Calculated properties

Compound & Space group & Case & Method & Remark & Result & measured \\
\hline
Hf2Zr2Co2In5 & #10 & point defect In_Hf^{×}, 33-atom cell, from the pure elements & SevenNet-l3i5 (machine-learned potential) & - & energy of formation 1.07 eV & - \\
Zr2S & #194 & point defect Sn_Zr, 1 in 16 & AM05 & - & mean density of states in a window of roughly ±0.4 eV centred on EF 0.571 states/eV per atom & - \\
Rb2VCl4Br2 & #139 & - & MACE-MPA-0 (machine-learned potential) & without LO-TO splitting & top zone-centre optical mode 310 cm⁻¹ & - \\
BaOsBiO6 & P312 & - & OFR2 & - & mean density of states in a window of roughly ±0.4 eV centred on EF 0.363 states/eV per atom; spin polarization ratio near the Fermi energy 52.96 %; highest spin moment of any atom 0.714 Bohr magnetons & - \\
Pt2Cu & P63/mmc & (0001) surface, 6.6 Å film & DFT-HSE06 & doubtful & workfunction 5.99 eV & - \\
BiSb5Se6Te3 & P1 & neutral Sb-on-Te antisite (next to 2 Bi and 4 Sb), 30-atom cell, from the pure elements & PET-OMAD-S+D3(BJ) (machine-learned potential) & - & energy of formation 0.72 eV & - \\
Ta2Si & #140 & - & DFT-r2SCAN & - & volume 16.0 A^3/atom & - \\
Pd7InSb2 & I4/mmm & - & DFT-HSE06 & - & calculated bandgap 0.00 eV & - \\
PdNi4Cu4 & #139 & - & MS-B86bl & - & net magnetic moment μ 0.23 μ_B/atom & - \\
Sr3NBi & P63/mmc & P substituting for N, 1 in 6 & GW (G0W0 from HSE06) & - & calculated widest DOS gap near the Fermi level EF 0.377 eV; calculated occupied-unoccupied gap 0.377 eV & undoped Sr3NBi (Pm-3m): band gap = 0.89 eV (powder, diffuse reflectance) \\
β-Y2Si2O7 & C2/m & Li substituting for Si, 1 in 6 & r²SCAN+D3(BJ) & - & total spin magnetic moment of the cell 3 Bohr magnetons; highest spin moment of any atom 0.752 Bohr magnetons & - \\
SrAu3 & R-3m & (11-20) surface, 11.7 Å film & HISS & - & workfunction 3.98 eV & - \\
Ba2SrIn & P4mm & Cs substituting for Ba (12-fold site), 1 in 16 & DFT-r2SCAN & - & unit-cell parameter a 4.238 Å; cell length c 11.22 Å; average distance from the impurity site to the 12 nearest atoms 4.601 Å; ΔV/V (per-atom volumes) 1.201 % & - \\
FePS & #14 & - & DD-RSH-CAM & - & calculated widest DOS gap near the Fermi level EF 0.610 eV; calculated occupied-unoccupied gap 0.610 eV & band gap = 0.25 eV (arsenopyrite type, ceramic, thermal gap, from data above 500 K, resistivity versus temperature) \\
TaAu2Cu & #123 & - & DFT-PBEsol & - & θD from the mean sound velocity 242.4 K & - \\
LiRuF6 & #149 & - & TASK & - & highest spin moment of any atom 2.269 Bohr magnetons & - \\
Cr3Si-type Mo3Pt & - & - & DFT-PBEsol & - & mean density of states in a window of roughly ±0.4 eV centred on EF 0.956 states/eV per atom & - \\
Ir2ZnAl & P4/mmm & - & optB88-vdW & - & mean density of states in a window of roughly ±0.4 eV centred on EF 0.286 states/eV per atom & - \\
ordered Mg0.25Zn0.75S & #156 & point defect v_Zn^{×} (site 5 of 6), 48-atom cell, from the pure elements & DFT (LDA) & doubtful: it includes the strain energy of another functional's geometry & energy of formation 4.44 eV & - \\
V6Ga2C & #139 & neutral vanadium on the gallium site, 36-atom cell & DFT-HSE06 & doubtful: the average over energy may be far from the value at the Fermi level itself, and can even change the other way & mean density of states in a window of roughly ±0.4 eV centred on EF 0.487 states/eV per atom & - \\
ScInN2 & P3m1 & - & DFT-HSE06 & - & E_f -0.88 eV per atom & - \\
Hf5Te4 & #87 & - & SOGGA & - & mean density of states in a window of roughly ±0.2 eV centred on EF 0.579 states/eV per atom & - \\
ZrTiGe & #139 & (001) slab, 22.3 Å film & DFT-r2SCAN & - & workfunction 3.19 eV & - \\
FePtNi & #5 & - & EAM (force field) & - & G_VRH 47.86 GPa; VRH-averaged elastic modulus E 132.6 GPa; ν_VRH 0.385; longitudinal wave velocity of the polycrystalline aggregate 4.227 km s⁻¹; transverse elastic wave velocity in the polycrystal 1.826 km s⁻¹; θD from the mean sound velocity 268.7 K & - \\